At the r2SCAN+rVV10 level, Cu3Ga3Te4Se2 (space group C2, #5) shows a density of 5.90 g/cm³, an energy above competing phases of 17 meV/atom and a cohesive energy of 3.46 eV/atom.
At the r2SCAN level, the (210) surface of SrGaAs (space group Pnma) (remark: on (210), N next to Ga and Sr, H to As) shows an energy of NH3's fragments side by side in r2SCAN of -0.37 eV.
According to r2SCAN, the (100) facet of intermetallic MnCo (space group P4/mmm, #123) has a surface energy of 2.5 J/m².
According to derived from a search for surface states (r2SCAN+rVV10), CuCd2GaTe4 (space group I-42m) (remark: may differ on a face or cut of like energy) has a share of the crystal's semilocal gap that the face keeps of 100 %.
According to r2SCAN, intermetallic Hf2TcRh (space group P4/mmm, #123) has a surface energy of the lowest termination of the easiest face of 2.09 J/m² and a work function of the lowest termination of the easiest face of 3.72 eV.
According to the study of a defect (r2SCAN+rVV10, against HSE06's band edges), the sodium interstitial in silver zinc indium selenide (AgZnInSe3) (space group Cm, #8) has a defect's formation energy in mid-gap, under the growth that favours it of 1.08 eV and an interstitial's formation energy in mid-gap, from its element of -0.98 eV.
At the r2SCAN level, the (110) surface of PbIn7Ga24N32 (space group P-43m) shows a surface energy of 1.6 J/m².
At the r2SCAN+rVV10 level, bismuth copper telluride (BiCuTe) (space group C2/m, #12) shows a net magnetic moment of 0.0 μB per atom.
According to the study of adsorption in HSE06+D4 (starting from r2SCAN's structures), the (100) surface of InGa3As4 (space group P-43m) has an adsorption energy of CO by HSE06+D4 of -0.26 eV.
According to r2SCAN, Ti2SnC MAX phase (space group P63/mmc) has a net magnetic moment of 0.0 μB per atom.
According to r2SCAN, the (010) facet of zirconium tantalum germanide (Zr2Ta3Ge4) (space group Pnma, #62) has a surface energy of 1.7 J/m².
According to r2SCAN+rVV10, calcium tin oxide (CaSnO2) (space group Pmmn, #59) (remark: no self-trapped carrier was found) has a hole self-trapping energy of 0.00 eV.
According to HSE06, ordered InTe0.5Se0.5 (space group R3m, #160) has a calculated least direct gap of 0.80 eV and a calculated band gap with spin-orbit coupling of 0.72 eV.
At the r2SCAN level, the (110) surface of Ge2ON2 (space group Cmc21) shows a semilocal electron affinity of 3.88 eV and a semilocal ionisation energy of 7.28 eV.
At the r2SCAN+rVV10 level, the (01-12) surface of InF3 (space group R-3c) shows a surface energy of 0.9 J/m².
At the r2SCAN level, Ag8Cu8Hg8Ge7MoS32 (space group I-4, #82) shows a formation energy of -0.3 eV per atom.
At the HSEsol level, lithium aluminum telluride (LiAlTe2) (space group I-42d, #122) shows a calculated band gap of 3.0 eV.
According to learned potential, on a structure that it relaxed and DFT didn't, the (110) surface of Ta2TcOs (space group Fm-3m) has an adsorption energy of CO by a learned potential, on a structure that it relaxed and DFT didn't of -1.81 eV.
At the r2SCAN+rVV10 level, cesium dysprosium cadmium telluride (CsDyCdTe3) (space group Cmcm, #63) shows a density of 5.95 g/cm³ and an energy above competing phases of -21 meV/atom. In the lab, it shows a density of 5.956 g/cm³ (orthorhombic, calculated from X-ray cell).
According to r2SCAN+rVV10, the (110) surface of ScNbRu2 (space group Fm-3m) has a surface energy of 2.8 J/m².
According to r2SCAN, the (110) surface of Pb2MgTeO6 (space group Fm-3m) (remark: about 1.2 eV less on a face of like energy; the crystal distorts in a learned potential) has a semilocal electron affinity of 3.00 eV and a semilocal ionisation energy of 6.51 eV.
At the r2SCAN level, cobalt gallium antimonide (Co47Ga16Sb) (space group Fmm2, #42) (remark: the magnetic order is undecided) shows a net magnetic moment of 1.2 μB per atom.
According to r2SCAN+rVV10, the (010) facet of Ag2GeTeS2 (space group Imm2, #44) has a surface energy of 0.4 J/m².
According to r2SCAN+rVV10, hafnium telluride (HfTe3) (space group P21/m, #11) has a volume of 29 Å³ per atom.
According to HSE06, K2TeO3 (space group P-3) has a volume of 21 Å³ per atom. Experimentally, it has a volume of 20.11 Å³/atom (diffraction).
According to r2SCAN, the (001) surface of Cs2Pd3S4 (space group Fmmm) has a surface energy of 0.1 J/m².
According to r2SCAN, TiO2(B) has a formation energy of -3.3 eV per atom. As measured, TiO2 (rutile, P42/mnm) has a formation enthalpy of -945 kJ/mol (298.15 K).
According to r2SCAN+rVV10, lithium barium antimonide (Li2BaSb2) (space group I4/mmm, #139) has a formation energy of -1.0 eV per atom.
According to r2SCAN+rVV10, the (110) facet of yttrium gallium nitride (Y3GaN) (space group Pm-3m, #221) has a work function of 2.8 eV.
At the r2SCAN level, a neutral oxygen-site vacancy in bismuth titanium niobium oxide (Bi3TiNbO9) (space group P21, #4) shows a change of the net moment by a vacancy of 0.00 μB.
At the r2SCAN+rVV10 level, potassium scandium selenide (KSc3Se4) (space group P63/mmc, #194) shows a net magnetic moment of 0.0 μB per atom.
According to a learned potential, harmonic, on a structure that the potential relaxed and DFT didn't, strontium copper hafnium sulfide (Sr2Cu2HfS5) (space group C2/m, #12) has a lowest optical phonon at Γ (negative if imaginary) by a learned potential of 40 cm⁻¹, a highest phonon at Γ without the LO shift by a learned potential of 348 cm⁻¹, a lowest phonon among the waves that double the cell (negative if imaginary) by a learned potential of 33 cm⁻¹, a most imaginary phonon (negative, or 0 if there is none) by a learned potential of 0 cm⁻¹, a top of the phonon spectrum by a learned potential of 354 cm⁻¹ and a mean phonon frequency by a learned potential of 181 cm⁻¹.